C15 YRh2 was studied in r2SCAN (remark: doubtful: the average over energy may be far from the value at the Fermi level itself, and can even change the other way), where its D(E) averaged from about 0.4 eV below to about 0.4 eV above E_F equals 0.640 states/eV per atom.
ordered Al0.5In0.5N (P4/mmm, tetragonal) was studied in r2SCAN (remark: doubtful: the cell and its end members may not have kept one structure), where its mixing energy relative to AlN and InN in the Fm-3m structure equals 322.6 meV/atom.
A two-dimensional crystal of MnFeP2Te6 (R3, rhombohedral) (1L) was studied in rVV10, where its energy of cleavage equals 0.44 J/m².
Within B3LYP, ordered Ga0.5Al0.5N (Pmc2_1, orthorhombic) is found to have a theoretical largest spacing between adjacent energy levels near the Fermi level of 4.876 eV and a theoretical highest occupied to lowest unoccupied eigenvalue gap of 4.876 eV.
Within r2SCAN, TiPS3 (R-3, rhombohedral) (remark: doubtful) is found to have a spin polarisation of the electronic states near the Fermi level of -76.07 % and a maximum atom-resolved spin moment of 0.744 μ_B.
Within PBE, a neutral missing Al atom in a sheet of magnesium aluminum hydride (44-site supercell) is found to have a total spin moment m_s of the cell of 3 μ_B and a maximum atom-resolved spin moment of 0.913 μ_B.
Within LDA, Ta substituting for Hf in HfNbS4 (P-3m1) (1 in 4) (remark: doubtful: it includes the strain energy of another functional's geometry) is found to have a ΔE_sub of 1.44 eV.
Within LDA, Mg3Zn3S2Se3Te (Pm, monoclinic) (remark: doubtful: it includes the strain energy of another functional's geometry) is found to have a mixing energy relative to Zn6S2Se3Te and Mg6S2Se3Te in the Pm structure of 21.06 meV/atom.
BaSr2Ti2SnO9 (P3m1, trigonal) was studied in PBE, where its ΔH_f equals -2.83 eV atom⁻¹.
ordered HgS0.5Se0.5 (P6_3mc, hexagonal) was studied in PBE, where its theoretical E_g equals 0.00 eV.
Within LDA, a sheet of Ga2SeS (P3m1) (3 layers) (remark: doubtful) is found to have an electron affinity of 4.66 eV.
When the (110) surface of GaP (F-43m) is measured, the ionisation energy is 5.95 eV ((110) face). A (110)-oriented surface of zinc-blende gallium(III) phosphide (film 15.6 angstroms in thickness) was studied in PBEsol, where its ionisation energy equals 5.17 eV.
SnPb2Mg3Se6 (C2/m) was studied in PBE (remark: doubtful), where its average ε_∞ equals 11.25 and its n_avg (long-wavelength limit, mean over directions) equals 3.354.
A Sb dopant on a S site in ordered PbS0.5Se0.5 (P4/nmm, tetragonal) (1/8 substitution) was studied in r2SCAN, where its lattice constant a equals 4.306 Å, its unit-cell parameter c equals 12.23 Å, its average bond length at the dopant site (6 nearest neighbors) equals 3.103 Å and its relative change in mean atomic volume equals 0.909 %.
A neutral Nb vacancy (next to 6 P) in TaNb3AsP3 (Pmm2) (32-atom cell, from the pure elements) was studied in PBE (remark: doubtful: it includes the strain energy of another functional's geometry), where its formation energy equals 4.45 eV.
A (010)-oriented surface of aluminium niobate (Pbcn, orthorhombic) (film 11.3 angstroms in thickness) was studied in r2SCAN, where its surface energy σ equals 1.20 J/m².